Computed values

Q: What does r²SCAN with the gap of HSE06, with independent particles give for Al2GeS in Pna21, no. 33?
A: The 193 nm k value of the film is 2.19 and the refractive index n of the film at 193 nm is 1.73.

Q: What does r²SCAN+U give for GdVO4 in I41/amd, no. 141 (remark: without LO-TO splitting)?
A: The highest-frequency Γ mode without LO–TO splitting is 904 cm⁻¹.
In the lab, it shows a highest zone-centre phonon of 884 cm⁻¹ (Raman).